First-principles data

WC gives MgCoO2 (P3m1) (remark: not the ground state) a magnetic moment of 0.75 Bohr magnetons per atom.
DFT (PBE) gives Fe2PI (P-6m2) an E_f of 0.08 eV/atom.
When Si (Fd-3m) is measured, the smallest direct gap is 3.29 eV (at 300 K, by electroreflectance, on a single crystal). GW (G0W0@LDA) predicts that c-silicon has a calculated minimum direct energy gap of 3.224 eV.
DFT (PBE) gives InGa2SbAs2 (P3m1) a lowest zone-center optical phonon frequency (negative if imaginary) of 41.54 1/cm.
DFT (PBE) gives CuRu2P2I2 (F-43m) an average DOS within approximately ±0.4 eV of the Fermi level of 0.438 states/eV per atom.
HSE06@PBE predicts that Li2TaNbO6 (C2) (-0.75% (001) biaxial strain) has a calculated minimum direct energy gap of 5.866 eV.
DFT (PBEsol) predicts that TaVC2 (P4/mmm) has a theoretical density of 10.60 g cm⁻³, a mean NN distance of 2.153 Å, a unit-cell parameter a of 3.052 Å, a length of lattice vector c of 4.305 Å and an average distance from the C site to its 6 nearest neighbors of 2.156 Å.
In experiments on unstrained PbTiO3 (P4mm), the electronic permittivity is 7 (300 K). In experiments on unstrained PbTiO3 (tetragonal, P4mm), the refractive index is 2.75 (at 589 nm). DFT (PBEsol) gives tetragonal lead titanate (+0.8% (001) biaxial strain) a lowest zone-center optical phonon frequency (negative if imaginary) of 77.79 1/cm, an average ε∞ of 7.350, a directionally averaged long-wavelength refractive index of 2.711 and a double refraction (ne − no) of -0.100.
DFT (PBEsol) predicts that spinel MgGa2O4 (Fd-3m) (-3% biaxial strain in the (001) plane) has a volume per atom of 10.2 Å3/atom.
DFT (LDA) predicts that a 2D form of Ta2SnS6 has an electron work function of 5.77 eV.
PBE+D3(BJ) predicts that TaMoS2Se2 (P-6m2) (+3% biaxial strain in the (0001) plane, other dimensions held) (remark: doubtful: the average over energy may be far from the value at the Fermi level itself, and can even change the other way) has an average DOS within approximately ±0.2 eV of the Fermi level of 0.433 states/eV per atom.
SCAN gives Cu2NF (P-4m2) an average DOS within approximately ±0.2 eV of the Fermi level of 0.328 states/eV per atom and an average Fermi velocity of 3.520 10⁵ m/s.